Simulation summary

LAK gives cubic V$_{6}$GaSi (Pm$\bar{3}$, cubic) (-4.5% biaxial strain in the (001) plane) a volume of 12.9 Å³/atom.
rev-vdW-DF2 predicts that SbBAs2 (P-3m1) has a density of states within about 0.2 eV of the Fermi level of 0.368 states/eV per atom.
r²SCAN+rVV10 gives hexagonal Mg$_{4}$Ga$_{2}$O$_{7}$ (P6$_{3}$/mmc, hexagonal) (at 16 GPa) (remark: doubtful) a hole mass (harmonic mean over directions) of 2.513 m_e.
GFN1-xTB (tight binding) predicts that orthorhombic Ge$_{2}$Si (Pmn2$_{1}$, orthorhombic) (-3% uniaxial strain along [001]) has a volume of 23.3 Å³/atom.
DFT (PBE) gives tetragonal BaSrZrNbO$_{6}$ (P4mm, tetragonal) (+2.4% biaxial strain in the (100) plane, other dimensions held) a density of states within about 0.2 eV of the Fermi level of 0.253 states/eV per atom, an energy relative to the unstrained cell of 17.66 meV/atom and a mean in-plane stress, positive in tension of 8.072 GPa.
DFT (PBEsol) gives YSc2GaN4 (I-4m2) a hole mass (harmonic mean over directions) of 0.293 m_e.
DFT (PBEsol) predicts that a freestanding sheet of HfVSe$_{4}$ (on the lattice of HfVS4) has a mean distance to the nearest neighbour of 2.520 Å, a height between the outermost atoms of 3.332 Å and a mean distance from the Se site to its 3 nearest neighbours of 2.554 Å.
DFT (PBEsol) predicts that trigonal BaSb$_{2}$O$_{6}$ (P$\bar{3}$1m, trigonal) (-0.8% biaxial strain in the (0001) plane) has a strain normal to the (0001) plane of 0.775 %.
Measurements on Al0.5In0.5P (alloy, F-43m) find a smallest direct gap of 2.69 eV (film, 5 K). hybrid DFT (HSE06) gives InAlP2 (P-4m2) (-0.5% uniaxial strain along [110]) a theoretical smallest direct gap of 2.336 eV.
DFT (LDA) gives monoclinic Fe$_{3}$CoNi$_{8}$ (P2/m, monoclinic) a net moment of 1.18 μB/atom.
rev-vdW-DF2 gives a freestanding sheet of GeSb$_{2}$Se$_{4}$ (remark: doubtful: the gap is so narrow that the bands may be crossed or inverted) a theoretical band gap of 0.09 eV.
PBE0 predicts that tetragonal Mg$_{3}$SSe$_{2}$ (I$\bar{4}$m2, tetragonal) has a theoretical band gap of 4.47 eV.
DFT (LDA) predicts that hexagonal ScB$_{3}$N$_{4}$ (P$\bar{6}$m2, hexagonal) has a density of states within about 0.2 eV of the Fermi level of 0.133 states/eV per atom.
HSE06@PBE gives trigonal In$_{5}$Ga$_{3}$Te$_{8}$ (P3m1, trigonal) a theoretical band gap of 0.72 eV.
DFT (PBE) predicts that TiSnS4 (Imma) (-4.5% biaxial strain in the (001) plane) has a lattice constant a of 6.666 Å, a lattice constant b of 7.101 Å, a lattice constant c of 10.79 Å, a density of 3.834 g/cm³, a mean distance to the nearest neighbour of 2.465 Å and a shortest distance from Sn to its first shell of neighbours of 2.527 Å.
rigid-ion Morse (force field) predicts that monoclinic Ba$_{2}$SrTi$_{3}$O$_{9}$ (Cm, monoclinic) (+0.75% biaxial strain in the (001) plane) (remark: doubtful) has a volume of 12.7 Å³/atom.